Computed values

Crystal; Space group; System; Functional; Result; lab value
RuCoNi2Si8; P2/m; -; PET-OMat-S (machine-learned potential); "G_H 39.66 GPa; isotropic Young's modulus in the Voigt–Reuss–Hill (VRH) scheme 109.9 GPa; ν (Hill average) 0.385; longitudinal sound speed in the polycrystalline material 6.473 km s⁻¹; polycrystalline transverse sound velocity 2.796 km s⁻¹; Debye temperature derived from elastic moduli 393.1 K"; -
SnSi3; P-4m2; -; DFT-PBEsol; "G_H 46.52 GPa; isotropic Young's modulus in the Voigt–Reuss–Hill (VRH) scheme 115.8 GPa; c11 144.8 GPa; c12 29.54 GPa; c13 52.48 GPa; c33 122.5 GPa"; -
TaW4; C2/m; -; EAM (force field); "G_H 135.8 GPa; isotropic Young's modulus in the Voigt–Reuss–Hill (VRH) scheme 351.4 GPa; ν (Hill average) 0.294; longitudinal sound speed in the polycrystalline material 4.976 km s⁻¹; polycrystalline transverse sound velocity 2.689 km s⁻¹; Debye temperature derived from elastic moduli 353.1 K"; "Ta0.20W0.80 (alloy, A2 (bcc), Im-3m): Debye temperature = 354 K (calorimetric, low-temperature limit); Ta0.2W0.8 (alloy, Im-3m): Young's modulus = 321 GPa (polycrystal, powder metallurgy, read from smoothed curve)"
titanium orthosilicate; Cmmm; -; rigid-ion Morse (force field); "G_H 128.8 GPa; isotropic Young's modulus in the Voigt–Reuss–Hill (VRH) scheme 332.9 GPa; ν (Hill average) 0.293; longitudinal sound speed in the polycrystalline material 10.31 km s⁻¹; polycrystalline transverse sound velocity 5.581 km s⁻¹; Debye temperature derived from elastic moduli 879.6 K"; -
Fe2PtPd; I4/mmm; -; EAM (force field); "G_H 55.79 GPa; isotropic Young's modulus in the Voigt–Reuss–Hill (VRH) scheme 152.8 GPa; c11 256.5 GPa; c12 172.2 GPa; c13 179.1 GPa; c33 201.4 GPa"; -
Hg2GaAlO4; P-3m1; -; SevenNet-l3i5 (machine-learned potential); "G_H 37.60 GPa; isotropic Young's modulus in the Voigt–Reuss–Hill (VRH) scheme 102.8 GPa; c11 227.5 GPa; c12 99.03 GPa; c13 51.58 GPa; c33 297.9 GPa"; -
Ba2PbHfO6; Fm-3m; -; MACE-MPA-0 (machine-learned potential); "G_H 72.73 GPa; isotropic Young's modulus in the Voigt–Reuss–Hill (VRH) scheme 185.2 GPa; c11 242.0 GPa; c12 83.53 GPa; c44 68.69 GPa; ν (Hill average) 0.274"; -
BiSbSe3; R3m; -; PBE+D3(BJ); "G_H 25.32 GPa; isotropic Young's modulus in the Voigt–Reuss–Hill (VRH) scheme 62.88 GPa; c11 89.98 GPa; c12 24.54 GPa; c13 25.69 GPa; c33 48.37 GPa"; -
Hg5Zn3S4Se4; Cm; -; PET-MAD-S 1.6 (machine-learned potential); "G_H 17.36 GPa; isotropic Young's modulus in the Voigt–Reuss–Hill (VRH) scheme 47.10 GPa; ν (Hill average) 0.357; longitudinal sound speed in the polycrystalline material 3.392 km s⁻¹; polycrystalline transverse sound velocity 1.602 km s⁻¹; Debye temperature derived from elastic moduli 183.0 K"; -
Fe2CoNi5; Pmmm; -; MEAM (force field); "G_H 91.93 GPa; isotropic Young's modulus in the Voigt–Reuss–Hill (VRH) scheme 237.6 GPa"; -
BiSbTe3; R3m; -; PBE+D3(BJ); "G_H 24.83 GPa; isotropic Young's modulus in the Voigt–Reuss–Hill (VRH) scheme 61.58 GPa; c11 78.42 GPa; c12 18.68 GPa; c13 28.13 GPa; c33 51.88 GPa"; -
Bi5Sb3; R3m; -; DFT-PBE; "G_H 16.17 GPa; isotropic Young's modulus in the Voigt–Reuss–Hill (VRH) scheme 41.38 GPa; c11 73.64 GPa; c12 24.86 GPa; c13 19.62 GPa; c33 32.14 GPa"; -
Zn4Hg2SeSTe4; C2; -; Stillinger-Weber (force field); "G_H 20.85 GPa; isotropic Young's modulus in the Voigt–Reuss–Hill (VRH) scheme 55.82 GPa; ν (Hill average) 0.339; longitudinal sound speed in the polycrystalline material 3.643 km s⁻¹; polycrystalline transverse sound velocity 1.799 km s⁻¹; Debye temperature derived from elastic moduli 199.0 K"; -
Sn3C2Ge; P3m1; -; PET-MAD-S 1.6 (machine-learned potential); "G_H 45.77 GPa; isotropic Young's modulus in the Voigt–Reuss–Hill (VRH) scheme 117.2 GPa; c11 148.7 GPa; c12 50.81 GPa; c13 52.70 GPa; c33 194.9 GPa"; -
rock-salt strontium monoxide; -; -; PET-MAD-S 1.6+D3(BJ) (machine-learned potential); "G_H 61.14 GPa; isotropic Young's modulus in the Voigt–Reuss–Hill (VRH) scheme 150.5 GPa; c11 187.2 GPa; c12 46.15 GPa; c44 55.58 GPa; ν (Hill average) 0.231"; shear modulus = 58.7 GPa (300 K, Hill average of single-crystal elastic constants), Young's modulus = 142.3 GPa (300 K, Hill average of single-crystal elastic constants), C11 = 173 GPa, C12 = 43.5 GPa (cubic, single crystal, 300 K), C44 = 59 GPa (rock salt, single crystal), Poisson's ratio = 0.21
half-Heusler YPdSb; -; -; SevenNet-l3i5+D3(BJ) (machine-learned potential); "G_H 34.80 GPa; isotropic Young's modulus in the Voigt–Reuss–Hill (VRH) scheme 92.75 GPa; c11 138.8 GPa; c12 69.00 GPa; c44 34.73 GPa; ν (Hill average) 0.333"; -
Co2Ni2Cu4Al7; P3m1; -; MACE-MPA-0 (machine-learned potential); "G_H 48.93 GPa; isotropic Young's modulus in the Voigt–Reuss–Hill (VRH) scheme 129.4 GPa; c11 188.7 GPa; c12 102.2 GPa; c13 65.54 GPa; c33 248.2 GPa"; -
SiGe; P63/mmc; -; GFN1-xTB (tight binding); "G_H 37.57 GPa; isotropic Young's modulus in the Voigt–Reuss–Hill (VRH) scheme 96.81 GPa; c11 132.9 GPa; c12 52.99 GPa; c13 43.43 GPa; c33 140.9 GPa"; -
Al4SbAs3; Pmm2; -; PBE+D3(BJ); "G_H 37.86 GPa; isotropic Young's modulus in the Voigt–Reuss–Hill (VRH) scheme 95.48 GPa; ν (Hill average) 0.261; Vickers hardness (empirical model) 5.717 GPa; longitudinal sound speed in the polycrystalline material 5.491 km s⁻¹"; -
bismuth sulphide; R-3m; -; PET-OMat-S+D3(BJ) (machine-learned potential); "G_H 18.89 GPa; isotropic Young's modulus in the Voigt–Reuss–Hill (VRH) scheme 48.22 GPa; c11 83.33 GPa; c12 27.27 GPa; c13 21.51 GPa; c33 39.54 GPa"; Bi2S3 (Pnma): Young's modulus = 41.5 GPa
ScInGa2O6; R3; -; DFT-PBE; "G_H 73.10 GPa; isotropic Young's modulus in the Voigt–Reuss–Hill (VRH) scheme 192.8 GPa; c11 303.0 GPa; c12 147.6 GPa; c13 109.3 GPa"; -
RuCu; Pm-3m; -; PET-OMat-S (machine-learned potential); "G_H 67.61 GPa; isotropic Young's modulus in the Voigt–Reuss–Hill (VRH) scheme 183.2 GPa; c11 229.0 GPa; c12 200.4 GPa; c44 163.2 GPa; ν (Hill average) 0.355"; -
HfPt3S8; C2/m; lattice parameters set to HfPt3Se8 values; PBE+D3(BJ); "G_H 18.32 GPa; isotropic Young's modulus in the Voigt–Reuss–Hill (VRH) scheme 41.65 GPa; ν (Hill average) 0.137"; -
Au3Cu3Sn2; Pm; -; PET-OMat-S (machine-learned potential); "G_H 13.96 GPa; isotropic Young's modulus in the Voigt–Reuss–Hill (VRH) scheme 39.83 GPa"; -